First-principles data

We ran r2SCAN on RbCrH2O (space group No. 166) and found that its theoretical smallest direct band-gap energy Eg,dir is 1.44 eV.
When the rubidium gold tantalum selenide RbAu2TaSe4 (space group No. 40) is calculated with PBE, the theoretical smallest direct band-gap energy Eg,dir is 1.27 eV.
We ran HSE06 on the barium copper thorium selenide Ba2Cu2ThSe5 (space group No. 12) and found that its theoretical smallest direct band-gap energy Eg,dir is 1.48 eV.
When Li2PbGeI6 (space group No. 2) is calculated with HSE06, the theoretical smallest direct band-gap energy Eg,dir is 2.51 eV.
We ran HSE06+D3 on LaBiS3 (space group Pnma) and found that its theoretical smallest direct band-gap energy Eg,dir is 2.37 eV, its density is 6.14 g/cc and its E_compound − E_competing phases is 38 meV atom⁻¹.
When orthorhombic perovskite thulium orthoferrite is calculated with HSE06 (remark: 4f levels left out), the theoretical smallest direct band-gap energy Eg,dir is 3.67 eV.
When the calcium lead sulfide CaPb3S4 (space group No. 221) is calculated with r2SCAN, the theoretical smallest direct band-gap energy Eg,dir is 0.67 eV.
When Lu2NSeF (space group No. 156) is calculated with r2SCAN, the theoretical smallest direct band-gap energy Eg,dir is 3.18 eV.
When the potassium copper zirconium selenide KCuZrSe3 (space group No. 63) is calculated with HSE06, the theoretical smallest direct band-gap energy Eg,dir is 1.03 eV and the density is 4.84 g/cc. Experiment gives KCuZrSe3 (Cmcm) a band gap of 0.9 eV (powder, diffuse reflectance).
We ran HSE06 on cesium hexafluorohafnate (space group No. 164) and found that its theoretical smallest direct band-gap energy Eg,dir is 9.37 eV, its density is 5.01 g/cc and its E_compound − E_competing phases is -44 meV atom⁻¹.
We ran r²SCAN+rVV10 on the cesium silver chromium sulfide Cs2Ag2CrS4 (space group No. 70) and found that its theoretical smallest direct band-gap energy Eg,dir is 0.89 eV.
When K3O(OH) (space group No. 161) is calculated with HSE06, the theoretical smallest direct band-gap energy Eg,dir is 3.17 eV.
When the lithium barium silver sulfide Li2BaAg2S3 (space group No. 115) is calculated with HSE06, the theoretical smallest direct band-gap energy Eg,dir is 2.24 eV, the density is 4.74 g/cc and the E_compound − E_competing phases is 61 meV atom⁻¹.
We ran HSE06 on the lithium platinum iodide Li2PtI6 (space group No. 148) and found that its theoretical smallest direct band-gap energy Eg,dir is 2.10 eV.
We ran HSE06 on the rubidium nickel palladium fluoride Rb2NiPdF6 (space group No. 139) and found that its theoretical smallest direct band-gap energy Eg,dir is 3.37 eV and its density is 4.64 g/cc.
When layered LiCoO2 (space group R-3m) is calculated with r2SCAN, the theoretical smallest direct band-gap energy Eg,dir is 1.96 eV.
When Tl2HgGeTe4 (space group No. 121) is calculated with HSE06, the theoretical smallest direct band-gap energy Eg,dir is 0.90 eV.
We ran HSE06 on the lithium indium iodide LiInI2 (space group No. 140) and found that its theoretical smallest direct band-gap energy Eg,dir is 1.13 eV.
When rutile vanadium dioxide is calculated with HSE06, the theoretical smallest direct band-gap energy Eg,dir is 2.08 eV and the density is 4.75 g/cc. Measurements on it find a density of 4.65 g/cm³ (tetragonal, theoretical density).
When Li6Ca3(BO3)4 (space group P312) is calculated with r2SCAN, the theoretical smallest direct band-gap energy Eg,dir is 5.03 eV.
When the thallium lead magnesium telluride Tl2PbMgTe4 (space group No. 121) is calculated with HSE06, the theoretical smallest direct band-gap energy Eg,dir is 0.61 eV, the density is 7.05 g/cc and the E_compound − E_competing phases is 91 meV atom⁻¹.
When the lutetium hafnium oxide Lu2Hf5O13 (space group No. 5) is calculated with HSE06, the theoretical smallest direct band-gap energy Eg,dir is 5.83 eV, the density is 10.17 g/cc and the E_compound − E_competing phases is 51 meV atom⁻¹.
When the Cs-Li-Y-Bi compound Cs2LiYBi2 (space group No. 26) is calculated with HSE06, the theoretical smallest direct band-gap energy Eg,dir is 1.44 eV.
When the calcium aluminum phosphide Ca3Al2P4 (space group No. 15) is calculated with HSE06, the theoretical smallest direct band-gap energy Eg,dir is 1.92 eV.
We ran r2SCAN on the sodium barium technetium oxide NaBa2TcO6 (space group No. 225) and found that its theoretical smallest direct band-gap energy Eg,dir is 1.53 eV.
We ran r²SCAN+U on the sodium vanadium fluoride NaVF6 (space group No. 148) (spin-restricted) and found that its theoretical smallest direct band-gap energy Eg,dir is 3.76 eV.
We ran HSE06 on selenium oxybromide (space group No. 8) and found that its theoretical smallest direct band-gap energy Eg,dir is 3.17 eV.
We ran HSE06 on Ba2MgPoO6 (space group Fm-3m) and found that its theoretical smallest direct band-gap energy Eg,dir is 2.02 eV.
We ran HSE06 on Mg3IBr5 (space group No. 157) and found that its theoretical smallest direct band-gap energy Eg,dir is 5.31 eV.
When Sr2SeCl2 (space group No. 164) is calculated with HSE06, the theoretical smallest direct band-gap energy Eg,dir is 4.70 eV.
When Na2Pd4Pt3S8 (space group Immm) is calculated with HSE06, the theoretical smallest direct band-gap energy Eg,dir is 1.46 eV.
When LiYTiO4 (space group P4/nmm) is calculated with HSE06, the theoretical smallest direct band-gap energy Eg,dir is 4.00 eV.